Computed values

PBEsol gives tetragonal Cu₂InCoSe₄ (space group I4̄2m) a density of states N(E) averaged over approximately EF ± 0.2 eV of 0.475 states/eV per atom, an electron spin polarization in an energy window around EF of 20.93 %, a Hill-averaged shear modulus GH of 20.03 GPa, a VRH Young's modulus of 54.96 GPa, a C11 of 90.07 GPa and a C12 of 67.07 GPa.
vdW-DF2 gives orthorhombic CaScZn₄ (space group Pmmm) (+1% isotropic strain within the (001) plane) a density of states N(E) averaged over approximately EF ± 0.2 eV of 0.701 states/eV per atom, a strain-induced change in total energy of 1.162 meV per atom and a direction-averaged in-plane stress σip (positive for tension) of 0.929 GPa.
HSE06 predicts that CaAgGaAl2 (space group I4mm) has a density of states N(E) averaged over approximately EF ± 0.2 eV of 0.283 states/eV per atom.
MVS gives hexagonal ZrMoS₂Te₂ (space group P6̄m2) a density of states N(E) averaged over approximately EF ± 0.2 eV of 0.529 states/eV per atom and a maximum site-projected spin moment of 0.007 μ_B.
r2SCAN predicts that Heusler HfPd2Sn (space group Fm-3m) (+1.6% biaxial strain in the (001) plane, other dimensions held) has a density of states N(E) averaged over approximately EF ± 0.2 eV of 0.383 states/eV per atom, an average band velocity magnitude at EF of 5.541 10⁵ m/s, a strain-induced change in total energy of 8.605 meV per atom and a direction-averaged in-plane stress σip (positive for tension) of 4.706 GPa.
HSE06 predicts that cubic PdCu₄Sb (space group F4̄3m) (at 4 GPa) has a density of states N(E) averaged over approximately EF ± 0.2 eV of 0.340 states/eV per atom.
MGGAC predicts that BiCuO4 (space group Cmmm) (+1% biaxial strain in the (001) plane, other dimensions held) has a density of states N(E) averaged over approximately EF ± 0.2 eV of 0.396 states/eV per atom.
WC gives cubic barium lead oxide a density of states N(E) averaged over approximately EF ± 0.2 eV of 0.423 states/eV per atom.
r2SCAN predicts that tetragonal TiZr₂Si₂ (space group P4/mbm) has a density of states N(E) averaged over approximately EF ± 0.2 eV of 0.930 states/eV per atom.
optB86b-vdW gives rhombohedral ZrNb₃C₃ (space group R3m) (remark: doubtful: the average over energy may be far from the value at the Fermi level itself, and can even change the other way) a density of states N(E) averaged over approximately EF ± 0.2 eV of 0.660 states/eV per atom.
r2SCAN+SOC gives monoclinic Ba₂N₂Br (space group C2/c) (uniaxial strain ∥ [100]: -1.6%) a density of states N(E) averaged over approximately EF ± 0.2 eV of 0.450 states/eV per atom.
HSE06 gives hexagonal Zr₃IrRhNiAl₃ (space group P6̄) a density of states N(E) averaged over approximately EF ± 0.2 eV of 0.368 states/eV per atom.
r2SCAN predicts that cubic Li₂AgSn (space group F4̄3m) has a density of states N(E) averaged over approximately EF ± 0.2 eV of 0.257 states/eV per atom, an average band velocity magnitude at EF of 10.48 10⁵ m/s, a polarization-averaged intraband plasma energy of 6.582 eV and a product of resistivity and electron mean free path, averaged over directions of 12.18 10⁻¹⁶ Ω m².
HSE06 predicts that hexagonal Sn₂ZnN (space group P6₃/mmc) (cell parameters taken from Ti₂ZnN) has a density of states N(E) averaged over approximately EF ± 0.2 eV of 0.261 states/eV per atom.
optB88-vdW predicts that cubic Fe₂NiSn (space group F4̄3m) has a density of states N(E) averaged over approximately EF ± 0.2 eV of 0.777 states/eV per atom, an average band velocity magnitude at EF of 3.350 10⁵ m/s, an electron spin polarization in an energy window around EF of -44.16 % and a maximum site-projected spin moment of 2.686 μ_B.
PBEsol predicts that RhPt2Sn (space group P4/mmm) (+1.2% uniaxial strain along [110]) has a density of states N(E) averaged over approximately EF ± 0.2 eV of 0.627 states/eV per atom, an average band velocity magnitude at EF of 3.023 10⁵ m/s, a strain-induced change in total energy of 1.975 meV per atom and a uniaxial stress (tension positive) of 3.174 GPa.
AM05 gives tetragonal tetrapalladium sulfide (Pd₄S) (space group P4̄2₁c) (uniaxial strain ∥ [100]: +2.4%) a density of states N(E) averaged over approximately EF ± 0.2 eV of 0.548 states/eV per atom.
r2SCAN+SOC gives tetragonal BaYIn₂ (space group P4/mmm) a density of states N(E) averaged over approximately EF ± 0.2 eV of 0.641 states/eV per atom and an average band velocity magnitude at EF of 4.801 10⁵ m/s.
optB88-vdW predicts that tetra-auricupride (AuCu) (uniaxial strain ∥ [001]: -2.4%) has a density of states N(E) averaged over approximately EF ± 0.2 eV of 0.311 states/eV per atom.
In experiments on MnCo2Ge (Fm-3m), the ordered moment is 3.25 μB (for Mn, XMCD). r2SCAN+SOC gives L21 MnCo₂Ge a density of states N(E) averaged over approximately EF ± 0.2 eV of 0.323 states/eV per atom, a maximum site-projected spin moment of 3.261 μ_B and a maximum on-site orbital magnetic moment (absolute value) of 0.021 μ_B.
LDA gives tetragonal ZrAuCu (space group I4mm) a density of states N(E) averaged over approximately EF ± 0.2 eV of 0.528 states/eV per atom and an average band velocity magnitude at EF of 2.449 10⁵ m/s.
rSCAN predicts that tetragonal MgIrGa (space group I4mm) ((001) in-plane biaxial strain of +2%, no out-of-plane cell relaxation) has a density of states N(E) averaged over approximately EF ± 0.2 eV of 0.441 states/eV per atom and an average band velocity magnitude at EF of 3.460 10⁵ m/s.
r2SCAN predicts that tetragonal HfMg (space group P4/nmm) has a density of states N(E) averaged over approximately EF ± 0.2 eV of 0.415 states/eV per atom, an average band velocity magnitude at EF of 4.836 10⁵ m/s, a polarization-averaged intraband plasma energy of 3.889 eV, an in-plane Drude plasma frequency of 4.323 eV, an unscreened plasma frequency along c of 2.829 eV and a product of resistivity and electron mean free path, averaged over directions of 21.52 10⁻¹⁶ Ω m².
optB88-vdW predicts that trigonal ordered Hf₀.₅Zr₀.₅STe (space group P3m1) has a density of states N(E) averaged over approximately EF ± 0.2 eV of 0.193 states/eV per atom, a Hill-averaged shear modulus GH of 16.01 GPa, a VRH Young's modulus of 40.98 GPa, a C11 of 95.20 GPa, a C12 of 23.23 GPa and a C13 of 12.47 GPa.